First-principles data

## tetragonal Li1 Na2 S4 Ta1 (P$\bar{4}$2m), under uniaxial strain of -2% in the [100] direction
TPSSh results
calculated band gap E$_{g}$: 4.02 eV

## orthorhombic Au2 Hg1 Se2 Si1 Te2 (Fmm2)
r²SCAN results
calculated band gap E$_{g}$: 0.00 eV

## 1T-NbTe$_{2}$
HSE12 results
calculated band gap E$_{g}$: 0.00 eV
expt.: NbTe2 (C2/m): band gap = 0 eV (a metal, no gap)

## rhombohedral Ca1 Se2 Sn1 (R$\bar{3}$m), keeping the SrSnSe$_{2}$ lattice
GGA-PBEsol results
calculated band gap E$_{g}$: 0.90 eV

## Al1 As1, -0.75% (001) biaxial strain
SG4 results
calculated band gap E$_{g}$: 1.17 eV
expt.: unstrained Al1 As1 (zinc blende, F-43m): band gap = 2.1 eV (photoresponse of surface barrier contact)

## tetragonal In2 Se4 Zn1 (P$\bar{4}$2m)
TASK results
calculated band gap E$_{g}$: 2.11 eV
expt.: In2 Se4 Zn1 (phase not stated): band gap = 1.82 eV (one of three discrepant reported values)

## rhombohedral B2 Ga3 N1 P4 (R3m)
MS2 results
calculated band gap E$_{g}$: 0.00 eV

## BiSbV2O8 (P2), +4.5% biaxial strain in the (100) plane, other dimensions held
HISS+SOC results
calculated band gap E$_{g}$: 3.95 eV

## cubic Ag3 As1 O4 (P$\bar{4}$3n), +3% (001) biaxial strain
SCAN results
calculated band gap E$_{g}$: 0.00 eV
expt.: unstrained Ag3 As1 O4 (P-43n): band gap = 1.6 eV (powder)

## MgO (Pm-3m)
evGW0@PBEsol results
calculated band gap E$_{g}$: 5.04 eV
expt.: MgO (rocksalt, Fm-3m): band gap = 7.77 eV (300 K)

## CuPO2 (I-42d)
HSE results
remark: doubtful: it relaxed to a cell whose proportions differ from the given one's by over 8%
calculated band gap E$_{g}$: 0.00 eV

## trigonal O6 Se1 Sn1 Sr1 (P312)
DFT-LDA results
calculated band gap E$_{g}$: 2.32 eV

## tetragonal Mg2 N1 Sn1 Y1 (P4/mmm)
optB88-vdW results
calculated band gap E$_{g}$: 0.00 eV

## In3Ga5Se5S3 (P3m1), at 4 GPa
r2SCAN+D3(BJ) results
calculated band gap E$_{g}$: 1.18 eV

## Ni3Ag (Pm-3m)
HSE results
calculated band gap E$_{g}$: 0.00 eV

## SnO2 (C2/m)
HSE results
calculated band gap E$_{g}$: 3.09 eV
expt.: SnO2 (phase not stated): band gap = 3.6 eV (bulk, approximate)

## rhombohedral Al3 In2 P2 Sb3 (R3m), external pressure of 2 GPa
GGA-PBEsol results
calculated band gap E$_{g}$: 0.00 eV

## monoclinic As2 Au1 Cs4 Cu1 (C2/m), under uniaxial strain of +0.75% in the [100] direction
r2SCAN+rVV10 results
calculated band gap E$_{g}$: 1.02 eV

## orthorhombic Ag1 Cs1 Mg1 S2 (Cmme), +1.5% (010) biaxial strain
DFT-LDA results
remark: doubtful: the result may owe much to the strain of another method's geometry
calculated band gap E$_{g}$: 2.21 eV

## tetragonal Cd2 Ru1 (P4/mmm), keeping the RuIn$_{2}$ lattice
HSE results
calculated band gap E$_{g}$: 0.00 eV

## Ga3AlN4 (Amm2), +3% uniaxial strain along [001]
SCAN results
calculated band gap E$_{g}$: 2.44 eV
expt.: Ga3AlN4 (alloy, P63mc): band gap = 3.95 eV (film, 106 nm, 300 K, spectroscopic ellipsometry)

## Pt4Hg (R-3m)
OFR2 results
calculated band gap E$_{g}$: 0.00 eV

## hexagonal Nb1 Se2 Te2 W1 (P$\bar{6}$m2)
optB88-vdW results
calculated band gap E$_{g}$: 0.00 eV

## orthorhombic C1 Si3 (Imm2), -3% (001) biaxial strain
GGA-PBEsol results
calculated band gap E$_{g}$: 0.00 eV